DFT results

r2SCAN meta-GGA gives Rb$_6$Te$_2$O$_9$ in C2/c, monoclinic a calculated bandgap of 1.56 eV.

r²SCAN+rVV10 gives C$_{15}$H$_{11}$ClN$_2$O$_3$ in P$\bar{1}$, triclinic an electron effective mass m* of 8.50 m0.

r2SCAN meta-GGA gives AlGaCoFe in Pmmm, orthorhombic an average interband ε₂ between 800 and 2500 nm of 23.

r2SCAN meta-GGA gives alpha-IrV in Cmmm, orthorhombic a bulk modulus (K) of 276 GPa.

r2SCAN meta-GGA predicts that NiZnGa in Pmmm has a density of states at the Fermi energy of 0.36 per eV per atom.

r2SCAN meta-GGA predicts that Al$_2$Sc in P6$_3$/mmc, hexagonal has a shear modulus of elasticity of 73.6 GPa, a Young's modulus of elasticity of 175 GPa, a Poisson's ratio σ of 0.19, a mass per unit volume of 3.05 g/cm^3, a bulk modulus (K) of 94.8 GPa and a universal anisotropic index of 0.05. Experiment gives Al2Sc (Fd-3m) a density of 3.017 g/cm³ (X-ray density).

r2SCAN meta-GGA gives Pt$_3$Pr$_3$Sb$_4$ in I$\bar{4}$3d, cubic an imaginary part of the dielectric constant due to interband transitions at 3 eV of 15 and an imaginary part of the dielectric constant due to interband transitions at 5 eV of 8.6.

r2SCAN meta-GGA predicts that Zn$_3$AuTi$_4$ in Pmma, orthorhombic has a formation energy from the elements of -0.30 eV atom⁻¹.

r2SCAN meta-GGA gives Cr$_8$Cu$_3$AgSe$_{16}$ in R3m, rhombohedral an average QTAIM charge of Ag of 0.36 e, an average QTAIM charge of Cu of 0.51 e, an average QTAIM charge of Cr of 1.24 e and an average QTAIM charge of Se of -0.74 e.

r²SCAN+U gives Cu$_3$GeO$_4$ in I$\bar{4}$2m, tetragonal a density of states at the Fermi energy of 0.18 per eV per atom.

r²SCAN+rVV10 shifted to the HSE06 gap predicts that KBrCl$_3$ in P1, triclinic has a static refractive index n(0) of 1.95, a high-frequency dielectric constant of 3.81, a refractive index at 589 nm of 2.05, a long-wavelength birefringence of 0.690, a birefringence Δn at 589 nm of 0.825 and an Abbe number of 12.

r²SCAN+rVV10 predicts that C$_{15}$H$_{24}$CrN$_3$ in R3, rhombohedral has a volume of 8.6 Å³ per atom. In experiments on C15H24CrN3 (R3), the volume is 9.09 Å³/atom (293 K, diffraction).

r²SCAN+rVV10 shifted to the HSE06 gap predicts that VN$_3$S$_2$Br$_2$ in P$\bar{1}$, triclinic has a calculated onset energy in excess of the band gap E$_g$ of 0.07 eV, a photon energy hν at the 10 per micron onset of direct absorption of 2.72 eV, a coefficient of direct absorption for 589 nm light of 4.0 per μm and a η$_{max}$ of an ideal 0.5 μm thick solar cell (direct transitions only) of 28.1 %.

r2SCAN meta-GGA gives Ag$_5$ScLa$_4$ in P4/mmm, tetragonal a ħω_p (intraband, unscreened) of 4.38 eV, a lowest of the three principal unscreened plasma energies of 3.39 eV, a lowest volume plasmon energy E$_p$ of 10.76 eV, a localized surface plasmon resonance quality factor −ε$_1$/ε$_2$ at 633 nm of 0.37, a solar absorptivity of the opaque material of 40 % and a visible light transmittance of a 10 nm film of 36 %.

r2SCAN meta-GGA predicts that Rb$_2$Al$_2$O$_9$P$_2$ in P$\bar{1}$, triclinic has an elastic tensor component C$_{44}$ of 16.3 GPa, an elastic tensor component C$_{55}$ of 18.9 GPa, an elastic tensor component C$_{66}$ of 20.4 GPa, an elastic tensor component C$_{14}$ of 0.1 GPa, an elastic tensor component C$_{15}$ of -0.4 GPa and an elastic tensor component C$_{16}$ of 1.4 GPa.

r²SCAN+rVV10 predicts that Bi$_2$RuY$_5$ in Pnma, orthorhombic has a calculated bandgap of 0.00 eV.